First-principles data

Q: What does PET-OMat-S+D3(BJ) (machine-learned potential) give for Bi₂Sb₂S₃Se₃ (R3m) (under uniaxial strain of +1.5% in the [11̄00] direction)?
A: The atomic volume is 26.2 A^3/atom.

Task: estimate the SevenNet-l3i5 (machine-learned potential) result for MnPd (Pm-3m).
Answer: atomic volume 15.3 A^3/atom
Measurements on MnPd (Pm-3m) find a volume of 15.63 Å³/atom (diffraction).

Q: What does GFN1-xTB (tight binding) give for Ag₃LiCl₂Br₂ (P4mm) (under uniaxial strain of -1% in the [100] direction)?
A: The atomic volume is 22.4 A^3/atom.

Task: estimate the PBE result for SnAlCu₃Ag₃ (Pm) (+2.4% biaxial strain parallel to (001)).
Answer: atomic volume 16.4 A^3/atom

Task: estimate the Stillinger-Weber (force field) result for wurtzite CdTe (P63mc) (+2% biaxial strain in the (0001) plane).
Answer: atomic volume 35.4 A^3/atom
Experimentally, unstrained CdTe (F-43m) has a volume of 34.01 Å³/atom (diffraction).

Q: What does LDA give for ordered Sn₀.₅Ge₀.₅ (F4̄3m) (-1.5% biaxial strain parallel to (001))?
A: The atomic volume is 26.8 A^3/atom.

Task: estimate the PET-OMat-S (machine-learned potential) result for L21 Fe₂VSi.
Answer: atomic volume 11.1 A^3/atom
In the lab, Fe2VSi (Fm-3m) shows a volume of 11.15 Å³/atom (diffraction).

Task: estimate the r2SCAN result for CsCl-type rhodium aluminide.
Answer: atomic volume 13.2 A^3/atom

Q: What does PBE give for RuCr₂NbCN (Pm) (+1% biaxial strain parallel to (001))?
A: The atomic volume is 11.3 A^3/atom.

Task: estimate the PBEsol result for Bi₄Au (Ccce).
Answer: atomic volume 29.1 A^3/atom

Task: estimate the PBEsol result for In (Fm-3m).
Answer: atomic volume 25.6 A^3/atom
When In (I4/mmm) is measured, the volume is 25.49 Å³/atom (diffraction).

Q: What does PET-OMat-S (machine-learned potential) give for ordered Zr₀.₅Hf₀.₅N (Pmmn)?
A: The atomic volume is 11.9 A^3/atom.

Q: What does PET-OMAD-S (machine-learned potential) give for α-germanium(IV) nitride (-0.8% biaxial strain parallel to (0001))?
A: The atomic volume is 12.3 A^3/atom.

Q: What does PBE give for ordered SnS₀.₂Te₀.₈ (I4/mmm) (under uniaxial strain of -1.5% in the [001] direction)?
A: The atomic volume is 31.0 A^3/atom.

Task: estimate the r2SCAN result for GaSc₂ (P6₃/mmc).
Answer: atomic volume 20.4 A^3/atom

Q: What does PBEsol give for Sn₂CSi₅ (Cmm2) (P = 3 GPa)?
A: The atomic volume is 19.6 A^3/atom.